Computed values

| formula | symmetry | case | functional | remark | result | measured |
|---|---|---|---|---|---|---|
| CdGeO3 perovskite | Pnma | - | DFT (r2SCAN) | - | G-modulus 111 GPa; E 283 GPa | - |
| Sn2ZnMgSb4 | No. 121 | - | hybrid DFT (HSE06) | - | theoretical min. direct gap 0.24 eV; theoretical Eg^SOC 0.00 eV | - |
| Al3WSc2 | No. 166 | (12-32) surface plane | DFT (r2SCAN) | - | E_vac − EF 3.82 eV | - |
| V6Ti6Zn8N9 | No. 147 | - | DFT (r2SCAN) | - | magnetization M 0.00 μB/atom | - |
| Ge3Se5F2 | No. 4 | - | HSE06+D3 | - | theoretical band gap 2.32 eV | - |
| AlIn2Tl3Se6 | No. 140 | - | r2SCAN+rVV10 | - | bulk modulus B 33 GPa | - |
| CoGe2 | No. 225 | - | DFT (r2SCAN) | - | ΔHf -0.01 eV atom⁻¹ | - |
| PdO2 | No. 58 | - | r2SCAN+rVV10 | - | mean atomic volume 11.1 Å3/atom | - |
| SnCo3CrWTiGe2 | No. 31 | - | DFT (r2SCAN) | - | magnetization M 0.00 μB/atom | - |
| Zr6Os4Tl3 | I4/mmm | - | DFT (r2SCAN) | - | mass density 12.20 g cm⁻³; ΔE vs. competing phases 65 meV/atom; cohesive energy (E_coh) 5.98 eV atom⁻¹; DOS at the Fermi level 0.44 per eV per atom | - |
| Dy31SbO48 | No. 146 | - | DFT (r2SCAN) | 4f moments left out | magnetization M 0.00 μB/atom | - |
| W2CuErO8 | No. 13 | - | DFT (r2SCAN) | - | ΔHf -2.48 eV atom⁻¹ | - |
| AlGeSe | No. 166 | - | HSE06+D3 | - | mean atomic volume 23.2 Å3/atom | - |
| YLuCa15Si7O32 | No. 6 | - | a learned potential, on a structure that the potential relaxed and DFT didn't | - | MLIP-relaxed volume (no DFT relaxation) 13.87 Å3/atom; MLIP formation energy (MLIP-relaxed structure, no DFT relaxation) -3.450 eV atom⁻¹; ML-potential decomposition energy (negative if stable, structure relaxed by the potential and not by DFT) 46 meV/atom | - |
| AlGaBeO4 | No. 62 | - | DFT-PBEsol | - | G-modulus 123 GPa; E 311 GPa | - |
| Zn2GeSiAs4 | I-42m | - | the study of doping limits (r2SCAN+rVV10, against HSE06's band edges) | - | p-type doping limit above the VBM -0.41 eV; upper limit of the Fermi level under n-type doping, measured down from the CBM -0.30 eV | - |
| BiInO3 | Pnma | - | r2SCAN+rVV10 | - | mean atomic volume 13.6 Å3/atom | volume 13.99 Å³/atom (diffraction) |
| Al3TaN4 | P63/mmc | - | DFT (r2SCAN) | - | G-modulus 244 GPa; E 576 GPa | - |
| Mo2Na2S3 | No. 2 | - | DFT (r2SCAN) | - | mean atomic volume 19.5 Å3/atom | - |
| K4AgBiSe | Imma | - | r2SCAN+rVV10 | - | ΔHf -0.75 eV atom⁻¹ | - |
| MgTi7V7O28S | No. 1 | - | r2SCAN+U | the magnetic order is undecided | maximum local moment m_max 2.21 μB; saturation magnetisation μ_0M_s 0.33 T; energy advantage of parallel spin alignment over the best alternative arrangement 0.0 meV per magnetic atom | - |
| Bi2OS2 | No. 62 | - | r2SCAN+D4 | - | mass density 6.96 g cm⁻³; ΔE vs. competing phases 96 meV/atom | - |
| Co5Ba8Ge7O28 | No. 1 | - | r2SCAN+U | - | bulk modulus B 82 GPa | - |
| Si4O7S2 | No. 5 | (001) surface plane | DFT (r2SCAN) | - | E_vac − EF 7.43 eV | - |